First-principles data

baddeleyite-type titanium dioxide (P2_1/c), +2% biaxial strain in the (100) plane by DFT (PBEsol) → elastic strain energy 8.987 meV atom⁻¹, average in-plane stress (σxx + σyy)/2 (tensile > 0) 7.327 GPa
Au-Cu-Sn compound AuCuSn2 (Pmma) by SevenNet-l3i5 (machine-learned potential) → mean atomic volume 21.6 Å³ per atom
vanadium pentoxide (I4/mmm) by r2SCAN meta-GGA → lattice parameter a 4.944 Å, lattice parameter c 8.729 Å, ρ 2.831 g/cm^3, average nearest-neighbor distance 1.778 Å, smallest first-neighbour distance of oxygen 1.748 Å, d_max from O to its first coordination shell 1.801 Å [measured: V2O5 (orthorhombic, Pmmn): density 3.35 g/cm³]
tetrairon nitride (P-43m) by AM05 → magnetization M 1.72 Bohr magnetons per atom [measured: Fe4N (Pm-3m): net moment 1.77 μB/atom (from magnetisation measurements)]